crystal & symmetry & system & experimental value & method & result \\
\hline
tetragonal AgLaSb2 & P4/nmm & (111) facet & - & r2SCAN+rVV10 & specific surface energy 0.98 J/m^2 \\
hexagonal lanthana & - & - & formation enthalpy = -1793.7 kJ/mol (A-type, 298 K) & r2SCAN+rVV10 & formation energy per atom -3.74 eV per atom \\
trigonal tantalum diselenide & P-3 & - & TaSe2 (P63/mmc): volume = 21.58 Å³/atom (diffraction) & r2SCAN+rVV10 & average volume per atom 22.5 Å³ per atom \\
rock-salt BaO & Fm-3m & - & - & DFT (LDA) & donor level depth EC − ED (hydrogenic model) 1.4 meV; effective Bohr radius of a hydrogenic donor 56.8 Å; static relative permittivity εr screening a point charge 94.8 \\
triclinic CuAu7Se8O24 & P-1 & - & - & optB86b-vdW & magnetic moment 0.00 Bohr magnetons per atom \\
tetragonal RhY4Se3 & I4/mmm & (001) facet & - & DFT (r2SCAN) & specific surface energy 0.70 J/m^2 \\
triclinic ZnCu2GeTe2S2 & P1 & (10-1) facet & - & r2SCAN+rVV10 & specific surface energy 0.59 J/m^2 \\
monoclinic IrBaAs2 & C2/m & (001) facet & - & DFT (r2SCAN) & specific surface energy 0.68 J/m^2 \\
orthorhombic germanium selenide & Cmcm & orbitals: Ge Se & - & r2SCAN+D4 & relative contribution of germanium s orbitals to the Fermi-level density of states of an unsupported layer 21 %; proportion of germanium p states in the Fermi-level density of states of the isolated monolayer 24 %; relative contribution of selenium s orbitals to the Fermi-level density of states of an unsupported layer 0.00 %; proportion of selenium p states in the Fermi-level density of states of the isolated monolayer 53 % \\
Ca2As2O7 & P-1 & (001) surface & - & DFT (r2SCAN) & specific surface energy 0.68 J/m^2 \\
tetragonal Bi3Ca2Sr2K3F20 & I41/amd & (114) facet & - & DFT (r2SCAN) & specific surface energy 0.44 J/m^2 \\
LiCa3FeO6 & R-3c & - & - & DFT (r2SCAN) & G-modulus 72 GPa; Young's modulus 181 GPa \\